{"formula": "MgCdHg4S6", "sg": "No. 8", "case": "uniaxial [100] strain of +1.6%, laterally clamped", "xc": "hybrid DFT (HSE06)", "calculated band gap [eV]": 1.33}
{"formula": "NpSn3", "sg": "No. 221", "case": "under biaxial strain of +3% in the (001) plane", "xc": "DFT (PBEsol)", "density of states within about 0.4 eV of the Fermi level [states/eV per atom]": 1.699, "largest spin moment on one atom [μB]": 3.845, "energy relative to the unstrained cell [meV/atom]": 13.42, "mean in-plane stress, positive in tension [GPa]": 2.751, "lab value": "unstrained NpSn3 (Pm-3m): ordered moment = 0.28 μB (for Np)"}
{"formula": "K2NaLiPbO4", "sg": "Cm", "xc": "MS2", "remark": "doubtful: it includes the strain energy of another functional's geometry", "energy of formation [eV per atom]": -1.43}
{"formula": "TaCu2Al", "sg": "No. 194", "xc": "PET-OMat-S (machine-learned potential)", "volume [Å³ per atom]": 14.4}
{"formula": "Nb6V7", "sg": "No. 166", "xc": "hybrid DFT (HSE06)", "density of states within about 0.4 eV of the Fermi level [states/eV per atom]": 0.739}
{"formula": "Nb5Ru", "sg": "No. 123", "case": "under biaxial strain of -2% in the (001) plane", "xc": "MACE-MPA-0 (machine-learned potential)", "volume [Å³ per atom]": 17.0}
{"formula": "PbMoO4", "sg": "I41/a", "case": "at 16 GPa", "xc": "TASK", "hole mass (harmonic mean over directions) [m_e]": 0.984}
{"formula": "C20H14N2", "sg": "No. 2", "case": "3 GPa", "xc": "HSE06+D3", "calculated band gap [eV]": 2.65}
{"formula": "CsLi2Cl3", "sg": "No. 115", "xc": "AM05", "lowest optical phonon at the zone centre (negative if imaginary) [cm⁻¹]": 64.67}
{"formula": "ordered MgS0.125Se0.875", "sg": "No. 156", "case": "under biaxial strain of -3% in the (0001) plane", "xc": "GW (G0W0@PBEsol)", "calculated band gap [eV]": 4.01}
{"formula": "VMo2NbO8", "sg": "No. 10", "case": "under biaxial strain of -0.5% in the (100) plane", "xc": "DFT (r2SCAN)", "longest distance from O to its first shell of neighbours [Å]": 2.042, "strain normal to the (100) plane [%]": 0.599}
{"formula": "MgSc2Fe", "sg": "No. 123", "case": "+2% biaxial strain parallel to (001), zero out-of-plane strain", "xc": "DFT (r2SCAN)", "remark": "doubtful", "mean Fermi velocity [10⁵ m/s]": 3.359}
{"formula": "CmPt2", "sg": "No. 227", "case": "-0.5% uniaxial deformation along [111]", "xc": "DFT (r2SCAN)", "net moment [μB per atom]": 2.35}
{"formula": "Pb4As2O", "sg": "No. 107", "xc": "GAM", "lowest optical phonon at the zone centre (negative if imaginary) [cm⁻¹]": -53.88}
{"formula": "1T-TiSe2", "case": "at 4 GPa, starting from the octahedral 1T phase", "xc": "GFN1-xTB (tight binding)", "calculated band gap [eV]": 0.00, "lab value": "TiSe2 (1T, normal state (1x1x1), P-3m1) at ambient pressure: band gap = 0.08 eV (300 K, ARPES)"}
{"formula": "Zr4CrCN4", "sg": "No. 44", "xc": "MACE-MPA-0 (machine-learned potential)", "bulk modulus [GPa]": 229}